Crystal	Symmetry	experimental value	Functional	Compression modulus [GPa]
Ag$_{4}$AsPS$_{6}$	Cm, No. 8	-	r²SCAN	47
TiTaO4	P-421m	-	r2SCAN+U	226
Fe2CoNi	P2/m	-	r²SCAN	192
AlTi$_{3}$Nb$_{2}$N$_{3}$	P4/mmm, No. 123	-	r²SCAN	209
ordered AgInTe$_{0.5}$S$_{1.5}$	C2, No. 5	-	r2SCAN+rVV10	55
Al3SiCN3	Pmn21	-	r²SCAN	210
BeSn(PO4)2	C2	-	r²SCAN	83
Sr$_{3}$ZnSi$_{2}$O$_{8}$	C2/c, No. 15	-	r²SCAN	113
lithium azide	C2/m, No. 12	bulk modulus = 19.1 GPa (equation of state)	r²SCAN	40
YMg$_{3}$N$_{3}$	P6$_{3}$/mmc, No. 194	-	r²SCAN	130
AlLaBa3GeO8	P21	-	r²SCAN	80
La$_{2}$NiP$_{2}$	P6$_{3}$/mmc, No. 194	-	r²SCAN	96